DFT results

Task: estimate the GFN1-xTB (tight binding) result for SnPb₆Se₇ (I4/mmm) (uniaxial strain ∥ [001]: -2%).
Answer: average volume per atom 24.9 Å^3/atom

Q: What does WC give for MnCd₄S₅ (R3m) ((0001)-plane biaxial strain: -1%)?
A: The average volume per atom is 24.1 Å^3/atom.

Task: estimate the r²SCAN result for a sheet of InS (+3.2% in-plane uniaxial strain perpendicular to the shortest lattice vector).
Answer: effective mass of electrons 0.24 m_e

Task: estimate the RPBE result for Ru2PtPdSi8 (R3m) (at 6 GPa).
Answer: calculated VBM–CBM gap 0.00 eV

Q: What does HSE give for Al₃PAs₂ (I4̄m2)?
A: The calculated lowest direct band-gap energy E_dir is 2.520 eV.

Q: What does GGA-PBEsol give for AlCuO₂ (I4̄2d) ((001)-plane biaxial strain: +2.4%)?
A: The lattice strain Δd/d_0 of the (001) planes is -3.147 %.

In the lab, TiH2 (Fm-3m) at ambient pressure shows a band gap of 0 eV (metallic, no gap).
Q: What does rev-vdW-DF2 give for fluorite-type TiH₂ (at 3 GPa)?
A: The calculated VBM–CBM gap is 0.00 eV.

Q: What does SevenNet-l3i5 (machine-learned potential) give for MoTaC₂ (P3̄m1)?
A: The elastic stiffness constant C44 is 121.8 GPa, the Hill-averaged Poisson ratio is 0.298, the v_L (polycrystal) is 6.223 km s⁻¹, the transverse wave speed c_T in a polycrystalline solid is 3.339 km s⁻¹ and the Θ_D (elastic) is 493.9 K.